Simulation summary

## Hf₂MoCN₂ (No. 44)
PET-OMat-S (machine-learned potential) results
volume: 11 Å^3/atom

## Ag₂In₂GeS₆ (No. 9)
GGA-PBEsol results
volume: 23 Å^3/atom

## TiTaAl₆ (No. 65)
AM05 results
remark: doubtful: it includes the strain energy of another functional's geometry
formation energy: -0.4 eV/atom

## Mn₃InC (No. 221)
r²SCAN results
total magnetic moment per atom: 1.8 μB/atom

## magnetite (Fe₃O₄), +2% strain applied along the [001] axis
GGA-PBEsol results
N(E) within ~0.4 eV of E_F: 0.500 states/eV per atom
spin polarization near the Fermi level: -65.35 %
max. atomic spin moment m_s: 3.486 μ_B
E(ε) − E(0): 1.686 meV per atom
uniaxial normal stress (compression negative): 2.870 GPa
lab value: unstrained Fe3O4 (Fd-3m): ordered moment 3.82 μB (for Fe, A site, polarized neutron diffraction)

## wurtzite GaP (No. 186), +1.5% strain applied along the [1-100] axis
GGA-PBEsol results
directionally averaged hole effective mass (harmonic mean): 0.258 mₑ
E(ε) − E(0): 1.837 meV per atom
uniaxial normal stress (compression negative): 2.086 GPa
lab value: unstrained GaP (F-43m): hole mass 0.5 m_e (298 K)

## NaLiNb₂O₆ (No. 146), under biaxial strain of -0.75% in the (11-20) plane
GGA-PBEsol results
directionally averaged hole effective mass (harmonic mean): 2.411 mₑ
E(ε) − E(0): 1.024 meV per atom
avg. in-plane stress (+ = tension): -1.673 GPa

## InTe (No. 225), at 1 gigapascals
r²SCAN results
volume: 30 Å^3/atom
lab value: InTe (Fm-3m) at ambient pressure: volume 29.22 Å³/atom (diffraction)

## GeVCSn (No. 156)
GGA-PBEsol results
total magnetic moment per atom: 0.6 μB/atom

## Nb₂IrNiSi₂ (No. 166)
MACE-MPA-0 (machine-learned potential) results
volume: 16 Å^3/atom

## Na3LiV4O12 (C2)
PBE+U results
total magnetic moment per atom: 0.0 μB/atom

## cubic BaTiO3 (Pm-3m)
GW (G0W0 from PBE) results
theoretical min. direct gap: 3.182 eV
lab value: band gap 3.41 eV (thermal gap from high-temperature equilibrium conductivity (above 600 C), conductivity minimum vs PO2)

## ordered In₀.₅Ga₀.₅Te (No. 187), under biaxial strain of +0.8% in the (0001) plane
PBE+D3(BJ) results
volume: 33 Å^3/atom

## CoNiSi₄ (No. 166)
GGA-PBE results
volume: 13 Å^3/atom

## FeNi (No. 123), cell parameters taken from FePd
GGA-PBEsol results
total magnetic moment per atom: 1.8 μB/atom
lab value: unstrained Fe0.5Ni0.5 (alloy, Fm-3m): saturation moment per atom 1.69 μB (experimental value quoted from Swartzendruber et al.)

## WTiV₂O₈ (No. 6), +3.6% shear, axes [010] and [001]
RPBE results
theoretical bandgap: 0.0 eV